Simulation summary

compound; symmetry; case; lab value; theory; remark; result
SiGe; Pmma; (001)-plane biaxial strain: -1%; Si0.5Ge0.5 (diamond-type random alloy, Fd-3m): highest zone-centre phonon 490 cm⁻¹ (film, 300 K, Raman scattering); PET-OMat-S (machine-learned potential); without LO-TO splitting; highest optical phonon frequency at Γ 475 cm⁻¹
Mg₂CdZn₂Te₅; Imm2; (010)-plane biaxial strain: -0.75%; -; PET-MAD-S 1.6+D3(BJ) (machine-learned potential); -; volume 30.9 Å^3/atom
HfTi₃; P4/mmm; -; -; r²SCAN; -; volume 18.6 Å^3/atom
YAgO₂; P6₃/mmc; (0001)-plane biaxial strain: +1.2%; -; optB88-vdW; -; "total energy per atom referenced to zero strain 2.627 meV atom⁻¹; avg. in-plane stress (+ = tension) 2.108 GPa"
SrGaGeH; P3m1; -; -; PET-OMat-S+D3(BJ) (machine-learned potential); -; "modulus of rigidity (Hill average) 43.15 GPa; Hill-averaged Young's modulus 101.7 GPa; C11 135.6 GPa; C12 28.68 GPa; C13 24.54 GPa; C33 70.13 GPa"
W₂S₃Se; -; two-dimensional structure, uniaxial strain εxx = -1.5%, x ∥ shortest lattice vector; -; GGA-PBE; doubtful; CBM depth below vacuum 3.39 eV
TaNb₂WRu₂; P4mm; -; -; LDA; -; density of states within about 0.2 eV of the Fermi energy 0.802 states/eV per atom
Ge₂As₂Te₅; P3̄m1; -; -; rev-vdW-DF2; doubtful: the gap is so narrow that the bands may be inverted; effective mass of electrons 0.06 m0